Computed values

1. KRb₃Pd₂H₄ (potassium rubidium palladium hydride) in Amm2, No. 38: HSE06 hybrid DFT (remark: without LO-TO splitting) highest zone-center phonon frequency 1645 cm⁻¹
2. intermetallic Mg₂CoAg in P4/mmm, No. 123: PBEsol+SOC density of states within about 0.2 eV of the Fermi level 0.614 states/eV per atom
3. intermetallic NbIrPb in F4̄3m, No. 216: WC mean electron effective mass 0.24 electron masses
4. δ′-Ti2N in I41/amd, -1% biaxial strain in the (001) plane: GFN1-xTB (tight binding) (remark: without LO-TO splitting) highest zone-center phonon frequency 348 cm⁻¹
5. ScSb₃Se₄Te₂ in Pm, No. 6: HSE06+D3(BJ) volume 26.5 Å³ per atom
6. BaAgZnIn in R3m: PET-OMAD-S (machine-learned potential) elastic constant C44 11.38 GPa, Poisson's ratio (Hill average) 0.310, longitudinal speed of sound in a polycrystal 3.095 km/s, transverse speed of sound in a polycrystal 1.625 km/s, elastic Debye temperature 179.7 K
7. Y₂ScInN₄ (yttrium scandium indium nitride) in P4/mmm, No. 123: HSE06 hybrid DFT calculated band gap 0.72 eV
8. ordered Sc₀.₅Al₀.₅N in P3m1, No. 156, [112̄0] axis strained uniaxially by -1.5%: r2SCAN meta-GGA mean transverse strain 0.507 %
9. Ra₃BaO₄ (radium barium oxide) in Cmmm, No. 65: optB86b-vdW volume 22.7 Å³ per atom
10. Rb₂K₂Sr₃CaP₄ in Fmm2, No. 42: r2SCAN meta-GGA hole mass (harmonic mean over directions) 0.981 m_e
11. ordered CdS₀.₈Te₀.₂ in I4̄, No. 82: Stillinger-Weber (force field) bulk modulus 57 GPa
12. Ta₂TiSiC₄ in P3m1, No. 156: LAK density of states within about 0.2 eV of the Fermi level 0.393 states/eV per atom
13. scheelite-type calcium tungsten oxide, (001) plane strained biaxially by -0.75%: r2SCAN meta-GGA (remark: without LO-TO splitting) highest zone-center phonon frequency 929 cm⁻¹ [lab value: unstrained CaWO4 (scheelite, I41/a): highest zone-centre phonon 912 cm⁻¹ (quoted from earlier observation)]
14. La₃P₂O in Immm, No. 71: HSE06 hybrid DFT bulk modulus 86 GPa
15. dolomite CaMgC₂O₆, [0001] axis strained uniaxially by +1.5%: PET-OMAD-S (machine-learned potential) volume 10.7 Å³ per atom [lab value: unstrained CaMgC2O6 (R-3): volume 10.65 Å³/atom (diffraction)]
16. LaSb2O4I in P4/mmm: r2SCAN meta-GGA volume 18.5 Å³ per atom
17. CrVCoSi (chromium vanadium cobalt silicide) in F4̄3m, No. 216: r2SCAN meta-GGA formation energy -0.33 eV per atom
18. Mn₂GaGe (manganese gallium germanide) in Fm3̄m, No. 225: DFT (PBEsol) (remark: without LO-TO splitting) highest zone-center phonon frequency 253 cm⁻¹
19. KIrS₂ (potassium iridium sulfide) in P3̄m1, No. 164: optB88-vdW mean electron effective mass 0.45 electron masses
20. Al₄N₂AsSb in Pmm2, No. 25: PET-OMAD-S (machine-learned potential) (remark: doubtful: it relaxed to a cell whose proportions differ from the given one's by over 8%) lowest optical phonon at the zone centre (negative if imaginary) 47.22 cm⁻¹
21. intermetallic CaNiLiGa in R3m, No. 160: DFT (PBEsol) lowest optical phonon at the zone centre (negative if imaginary) 127.0 cm⁻¹
22. diplatinum silicide in I4/mmm, No. 139: AM05 (remark: without LO-TO splitting) highest zone-center phonon frequency 349 cm⁻¹
23. intermetallic Ba₂RuRhPb₂ in P4̄m2, No. 115: BEEF-vdW calculated band gap 0.00 eV
24. In₃As₂ (indium arsenide) in R3̄m, No. 166, at the lattice parameters of Sc₃As₂: HSE06 hybrid DFT calculated band gap 0.00 eV
25. Ti7MnGe4 in C2/m, +1.6% biaxial strain in the (001) plane: DFT (PBEsol) longest distance from Mn to its first shell of neighbours 2.580 Å, strain normal to the (001) plane -0.736 %
26. B2 FeV, (001) plane strained biaxially by -3%: r²SCAN+SOC (remark: doubtful) net magnetic moment 0.40 μB per atom [lab value: unstrained FeV (Pm-3m): net moment 0.41 μB/atom (roughly)]
27. K₂MgSnS₄ (potassium magnesium tin sulfide) in I4̄2m, No. 121, at the lattice parameters of K₂MgGeS₄: DD-PBE0 calculated band gap 4.41 eV
28. Zr₂PtNiGe₂ (zirconium platinum nickel germanide) in R3m, No. 160: SCAN+rVV10 mean electron effective mass 1.20 electron masses
29. ordered In₀.₈Ga₀.₂P in I4̄, No. 82: rev-vdW-DF2 (remark: without LO-TO splitting) highest zone-center phonon frequency 337 cm⁻¹
30. Sb₂S₂Se in R3̄m, No. 166, (0001) plane strained biaxially by -1.5%: rVV10 calculated band gap 0.35 eV [lab value: Sb2S2Se (alloy, Pnma): band gap 1.42 eV (film, optical transmission)]
31. Ni4NbWAl6 in C2/m: r2SCAN meta-GGA density of states within about 0.4 eV of the Fermi level 0.537 states/eV per atom
32. NbCuNi6 in Cmmm: r²SCAN+SOC volume 11.4 Å³ per atom